Simulation summary

formula  space group  case  observed  functional  remark  result
RbSnF3  Pm-3m  -  -  DFT (PBE)  -  formation energy -2.42 eV/atom
SnSi5Ge5C  Pm  -1% uniaxial strain along [100]  -  DFT (PBEsol)  -  longest distance from Sn to its first shell of neighbours 2.217 Å; mean transverse strain 0.240 %
NaFeO2  R-3m  spins alternating (11-20) planes  -  rev-vdW-DF2  doubtful  density of states within about 0.4 eV of the Fermi level 0.655 states/eV per atom
TaW3Si3Ge  Pmm2  -0.8% biaxial strain in the (100) plane  -  DFT (PBEsol)  -  volume 14.9 Å³/atom
NiTi2S2Se2  C2/m  -  -  DFT (PBEsol)  -  formation energy -1.14 eV/atom
GeBi2SeTe3  -  sheet  -  DFT (PBEsol)  -  mean distance to the nearest neighbour 2.952 Å; height between the outermost atoms 11.03 Å; lattice constant a 4.199 Å; mean distance from the Bi site to its 6 nearest neighbours 3.121 Å
SrCa3Mn2O8  P4mm  -  -  r2SCAN meta-GGA  -  theoretical gap between filled and empty bands at the mesh's k-points, which can be wider than the band gap (0 if under 0.1 eV) 1.05 eV
CaCu2O2  I41/amd  -  -  DFT-LDA  -  theoretical smallest direct gap 1.537 eV
Pd4Se3S5  R3  +3% biaxial strain in the (10-10) plane  -  r2SCAN meta-GGA  doubtful: the average over energy may be far from the value at the Fermi level itself, and can even change the other way  density of states within about 0.4 eV of the Fermi level 0.537 states/eV per atom
NbTi5C2N2  C2  +2% biaxial strain in the (001) plane, other dimensions held  -  r2SCAN meta-GGA  -  mean distance to the nearest neighbour 2.129 Å; shortest distance from N to its first shell of neighbours 2.118 Å; longest distance from N to its first shell of neighbours 2.175 Å
Ge2SSe  Pmn21  -  Ge2SSe (alloy, Pnma): band gap = 1.28 eV (optical absorption)  rev-vdW-DF2  -  theoretical band gap 0.78 eV
TaAlCo6  P-6m2  -  -  AM05  -  density of states within about 0.2 eV of the Fermi level 1.328 states/eV per atom; spin polarisation near the Fermi level -57.84 %; largest spin moment on one atom 1.025 μB
HfSSe  R3m  -  -  PBE+D3(BJ)  -  density 7.032 g/cm³; mean distance to the nearest neighbour 2.598 Å; lattice constant a 3.564 Å; lattice constant c 18.64 Å; mean distance from the Hf site to its 6 nearest neighbours 2.621 Å
CsPbF3  R3c  -  -  vdW-DF-cx  -  formation energy -2.72 eV/atom
ordered In0.75Ga0.25Te  P3m1  -  -  PBE+D3(BJ)  doubtful: the gap is so narrow that the bands may be crossed or inverted  theoretical band gap 0.08 eV
Si2Bi3PO14  P1  -  -  MACE-MPA-0 (machine-learned potential)  without LO-TO splitting  highest zone-center phonon frequency 1059 cm-1
HfZrGe2O8  I-4  -  -  DFT (PBE)  -  formation energy -2.53 eV/atom
Mg2SbI  R3m  -  -  r2SCAN+D3(BJ)  -  volume 35.4 Å³/atom
Ni2InSb  Pmn21  -  -  PET-OMAD-S (machine-learned potential)  -  volume 16.1 Å³/atom
LaTeCl  P4/nmm  -  -  DFT (PBEsol)  -  mean electron effective mass 0.40 m_e
MnFe3  P4/mmm  -  -  DFT-LDA  -  net magnetic moment 1.81 μB/atom
CaGaGeH  P3m1  -  -  WC  -  theoretical band gap 0.39 eV
C15 CaAl2  Fd-3m  -  -  vdW-DF-cx  -  density of states within about 0.2 eV of the Fermi level 0.472 states/eV per atom; energy relative to the P6/mmm structure -68.36 meV/atom
Y6AlC2Pb  P4/mmm  -1% biaxial strain in the (001) plane  -  DFT (PBE)  doubtful: it includes the strain energy of another functional's geometry  energy relative to the unstrained cell 15.48 meV/atom
C  Fd-3m  -  Poisson's ratio = 0.07 (diamond, 298 K), Knoop hardness = 8820 kgf/mm² (diamond, 110 g load), longitudinal speed of sound = 18.2 km/s (diamond, 298 K), transverse speed of sound = 12.35 km/s (295 K, Voigt-Reuss-Hill average of measured elastic constants), Debye temperature = 1840 K (diamond, calorimetric, specific heat)  DFT (PBEsol)  -  Poisson's ratio (Hill average) 0.079; Vickers hardness (empirical estimate) 79.65 GPa; longitudinal speed of sound in a polycrystal 18.03 km/s; transverse speed of sound in a polycrystal 12.19 km/s; elastic Debye temperature 2227 K
InGaAlN3  P3m1  -  -  GLLB-SC  -  theoretical smallest direct gap 1.801 eV
AuAg  Pm-3m  -  -  EAM (force field)  -  volume 17.2 Å³/atom
RuPdGeSi  P4mm  -  -  MACE-MPA-0 (machine-learned potential)  -  formation energy -0.36 eV/atom
Ga3As2Sb  P3m1  -2% biaxial strain in the (0001) plane  -  DFT (PBE)  -  lattice constant a 4.098 Å; lattice constant c 20.66 Å; density 5.314 g/cm³; mean distance to the nearest neighbour 2.505 Å; shortest distance from Sb to its first shell of neighbours 2.586 Å; longest distance from Sb to its first shell of neighbours 2.682 Å
TiBi2FeO6  C2/m  -  -  DFT (PBEsol)  doubtful  largest spin moment on one atom 1.587 μB
cubic Ag2O  Pn-3m  -  volume = 17.50 Å³/atom (diffraction)  r2SCAN meta-GGA  -  volume 17.9 Å³/atom
Co3TeO6  R3  -  ordered moment = 2.87 μB (for Co, 1.5 K, neutron powder diffraction)  r2SCAN meta-GGA  not the ground state  largest spin moment on one atom 2.551 μB